Simulation summary

[GGA-PBEsol] HNiTa [#8], on the lattice of TaVH: average DOS within approximately ±0.2 eV of the Fermi level = 0.665 states/eV per atom, Fermi-surface average of v_F = 3.329 10⁵ m/s
[r²SCAN] Cl₂PtSb₂Zr [#10], on the lattice of ZrPtAs2Cl2: theoretical E_gap = 0.0 eV
[GGA-PBEsol] Ir₂PdPtSi₄ [#6], -0.8% biaxial strain in the (001) plane: cell volume per atom = 14 Å^3/atom
[RPBE] CsCNSe [Pnma]: theoretical min. direct gap = 3.905 eV
[PBE+D3(BJ)] CdZnCl4 [C2/m], +2.4% biaxial strain in the (100) plane: lattice parameter a = 11.62 angstrom, cell length b = 3.780 angstrom, unit-cell edge length c = 6.613 angstrom, density ρ = 3.726 g cm⁻³, ⟨d_NN⟩ = 2.529 angstrom, shortest Cd–neighbor distance in the first coordination shell = 2.653 angstrom
[rev-vdW-DF2] PtSSe [#8]: cell volume per atom = 20 Å^3/atom
[GGA-PBE] Si3Ge2Sn [P3m1], +2% uniaxial strain along [1-100]: average DOS within approximately ±0.2 eV of the Fermi level = 0.063 states/eV per atom, E_strain = 2.995 meV per atom, uniaxial stress σ (positive in tension) = 2.110 GPa
[HSE06@PBE] InAl2P3 [Pmm2]: theoretical min. direct gap = 2.268 eV
[r²SCAN] CdO₄Sc₂ [#82] (remark: doubtful): orientationally averaged effective hole mass (harmonic average) = 3.832 m_0
[MACE-MPA-0 (machine-learned potential)] Li₄OS [#215]: cell volume per atom = 18 Å^3/atom
[GGA-PBE] Cd₃O₁₀Se₃ [#4], -3% biaxial strain in the (010) plane: theoretical E_gap = 3.3 eV; vs experimental value: unstrained Cd3O10Se3 (P21): band gap 4.39 eV (298 K, UV-vis diffuse reflectance)
[GGA-PBE] CSi [#186], +0.5% biaxial strain in the (0001) plane: theoretical min. direct gap = 3.074 eV; vs experimental value: unstrained CSi (3C, F-43m): smallest direct gap 6.0 eV (298 K)
[r2SCAN+rVV10] GaN [#187]: cell volume per atom = 13 Å^3/atom; vs experimental value: GaN (P63mc): volume 11.52 Å³/atom (diffraction)
[GGA-PBE] GaSc2N3 [I4/mmm]: E_form = -1.2 eV atom⁻¹
[r2SCAN+D3(BJ)] AlGaNP [#156] (remark: doubtful: it includes the strain energy of another functional's geometry): E_form = -0.5 eV atom⁻¹
[PBE+D3(BJ)] AlAs, -0.75% biaxial strain in the (001) plane: E_strain = 0.883 meV per atom, mean in-plane stress σ_∥ (positive = tensile) = -0.834 GPa
[PET-OMat-S (machine-learned potential)] FeCoB [Fmmm], +3% shear strain between [010] and [100]: E_strain = 3.087 meV per atom, shear component of the stress tensor = 3.712 GPa
[GGA-PBE] Ca₃SeSi [#156]: cell volume per atom = 29 Å^3/atom
[HSE06@PBE] AsClLaRb [#160]: theoretical E_gap = 2.6 eV
[MACE-MPA-0 (machine-learned potential)] AsCu₄Sn [#99]: E_form = 0.0 eV atom⁻¹
[GGA-PBE] AlInN₃Y [#44] (remark: doubtful: it includes the strain energy of another functional's geometry): E_form = -0.9 eV atom⁻¹
[GGA-PBEsol] BaCuO₅RuY [#99], +1.6% biaxial strain in the (001) plane: average DOS within approximately ±0.2 eV of the Fermi level = 0.436 states/eV per atom, spin polarisation near the Fermi level = 0.48 %, E_strain = 8.012 meV per atom, mean in-plane stress σ_∥ (positive = tensile) = 6.404 GPa
[GFN1-xTB (tight binding)] As₂Ga₄PSb [#111]: second-order elastic constant C44 = 36.32 GPa, Poisson's ratio (Hill) = 0.294, Vickers hardness predicted by an empirical model = 4.299 GPa, polycrystalline longitudinal sound velocity = 4.476 km/s, S-wave velocity of the polycrystalline material = 2.419 km/s, Debye temperature from elastic wave velocities = 275.6 K
[PW91] GeHfSiZr [#25]: average DOS within approximately ±0.2 eV of the Fermi level = 0.388 states/eV per atom